At the r²SCAN level, Cd1 Mg1 S1 Se1 (Cm, monoclinic) shows a mean atomic volume of 26 Å³ per atom.

According to PBE+D3(BJ), a two-dimensional crystal of tetradymite-type Sb2SeTe2 (3-layer) has an E_vac − E_VBM of 4.6 eV.

At the rev-vdW-DF2 level, a (10-10) slab of N3 Ti2 Zr1 (P-3m1, trigonal) (thickness t = 10.7 Å) shows a calculated band gap of 0.0 eV.

According to r²SCAN+rVV10, a P_Se center (site 3 of 5) in Pt3 Se5 Te1 (P3m1, trigonal) (x_P = 20%) (remark: doubtful: the average over energy may be far from the value at the Fermi level itself, and can even change the other way) has a DOS within ~0.4 eV of EF of 0.270 states/eV per atom.

According to PBE, a neutral Cu_Mg center in Cu2 Mg1 O4 (C2/c, monoclinic) (28-atom cell, μi = μi(pure element)) has a formation energy E_f of 5.0 eV.

At the RPBE+D3 level, a Ge_Ga center (site 3 of 3) in Al3 As5 Ga3 Sb1 (P3m1, trigonal) (x_Ge = 11.1%) shows a calculated electronic gap between occupied and empty levels of 0.000 eV.

According to PBE, an As_Se center in Pb2 Se1 Te1 (R-3m, rhombohedral) (1 of 7 replaced) has a lattice constant a of 4.502 angstrom, a c lattice constant of 22.20 angstrom, a mean distance between the dopant and its 6 nearest neighbours of 3.025 angstrom and a lattice volume change on a per-atom basis of -1.089 %.

According to PBE, Cd1 Fe3 O4 (Fmmm, orthorhombic) (remark: not the ground state) has a calculated band gap of 0.0 eV.

According to HSE06@PBE, a (010) slab of Br1 Cl3 Li4 (C2/m, monoclinic) (thickness t = 9.1 Å) has a calculated Eg^dir of 5.879 eV.

When CdS (phase not stated) is measured, the ionisation energy is 6.7 eV (single crystal, (110) face, 1x1 surface). According to PBEsol, the (110) surface of zinc-blende CdS (F-43m) (6.2 Å film) has an E_vac − E_VBM of 5.9 eV.

According to PBE, a neutral Vac_Hf center (7-fold site) in Cd1 Hf1 O3 (Cm, monoclinic) (30-atom cell, μi = μi(pure element)) (remark: doubtful) has a formation energy E_f of 12.6 eV.

In experiments on CrB2 (P6/mmm), the ordered moment is 0.5 μB (hexagonal C32 (AlB2-type), single crystal, for Cr, neutron scattering). According to PBEsol, AlB2-type CrB2 (P6/mmm, hexagonal) has a DOS within ~0.4 eV of EF of 0.678 states/eV per atom and a largest atomic spin magnetic moment of 1.130 μ_B.

According to HSE06@PBE, beta-Ge3N4 (P63/m) has a calculated band gap of 3.1 eV.

According to rev-vdW-DF2, a (100) slab of Si1 Sr1 (Cmcm, orthorhombic) (thickness t = 4.7 Å) (remark: doubtful: it includes the strain energy of another functional's geometry) has a surface energy of 1.0 J/m2.

At the PBE level, Al3 Ga1 In2 Sb6 (C2, monoclinic) shows an electron band mass of 0.02 mₑ.

At the r²SCAN level, a neutral Vac_Cu center in Al1 Cu1 Ga1 (F-43m, cubic) (periodic cell with 24 atoms) shows a DOS within ~0.4 eV of EF of 0.291 states/eV per atom.

According to PBE, a (010) slab of S1 Se1 Te1 Zn3 (Cm, monoclinic) (thickness t = 6.1 Å) has a CBM depth below vacuum of 3.6 eV.

Experimentally, MgZnO2 (alloy, P63mc) has a band gap of 4.5 eV (film). At the PBE level, the (11-20) surface of MgZnO2 (R-3m) (7.5 Å film) shows a calculated Eg^dir of 0.977 eV.

According to PBE, a Bi_Sb center in Fe1 Sb3 (Im-3, cubic) (1 of 24 replaced) has a DOS within ~0.4 eV of EF of 0.732 states/eV per atom, a spin polarization around the Fermi energy of -67.07 %, a total spin moment ms of the cell of 7.698 μ_B and a largest atomic spin magnetic moment of 1.008 μ_B.

According to MS2, a (100) slab of orthorhombic OsB2 (thickness t = 4.3 Å) has a work function Φ of 5.0 eV.

At the LDA level, a two-dimensional crystal of P1 Si1 shows a CBM depth below vacuum of 4.2 eV.

According to HSE06@PBE, Hf3 O8 Zr1 (Pmm2, orthorhombic) has a calculated largest eigenvalue gap in the neighborhood of the Fermi level of 6.366 eV and a calculated electronic gap between occupied and empty levels of 6.366 eV.

According to MACE-MPA-0+D3(BJ) (machine-learned potential), a two-dimensional crystal of Ge1 Se6 Sn2 (C2/m, monoclinic) (1L) has an energy of cleavage of 0.4 J/m2.

According to HSE06, a neutral Sn_Si center (site 1 of 4) in Ge1 N8 Si4 Sn1 (Pm, monoclinic) (periodic cell with 28 atoms) has a calculated largest eigenvalue gap in the neighborhood of the Fermi level of 4.126 eV and a calculated electronic gap between occupied and empty levels of 4.126 eV.

According to PBE, a (11-20) slab of Mg1 S2 Zn1 (R3m, rhombohedral) (thickness t = 5.8 Å) (remark: doubtful: it includes the strain energy of another functional's geometry) has a surface energy of 0.5 J/m2.

According to HSE06@PBE, PtPdSe4 (P21/c) has a calculated band gap of 0.8 eV.

At the LDA level, a (100) slab of Al1 P1 S4 (I-4, tetragonal) (thickness t = 5.5 Å) shows an E_vac − E_VBM of 6.3 eV.

According to PBEsol, a (010) slab of Ge2 Pt1 (Pnnm, orthorhombic) (thickness t = 12.4 Å) has an avg. NN distance rNN of 2.479 angstrom, a geometric slab thickness excluding atomic radii of 10.71 angstrom and a minimum atomic pair distance r_min of 2.445 angstrom.

At the PBEsol level, a film, in (001) orientation, of Hf1 O2 (thickness ≈ 8 Å, Ta substituted for the outermost Hf) shows a CBM depth below vacuum of 3.2 eV.

At the PW91 level, a neutral Vac_S center (next to 2 Mo and 1 Re) in a sheet of Mo1 Re1 S4 (periodic cell with 36 atoms) shows a work function Φ of 4.7 eV.

According to Stillinger-Weber (force field), Zn5S4Se (Imm2) has a Debye temperature derived from elastic moduli of 311.2 K.

According to PBE, Ba4 Bi1 Sb1 (I4mm, tetragonal) has an E_f of -0.8 eV per atom.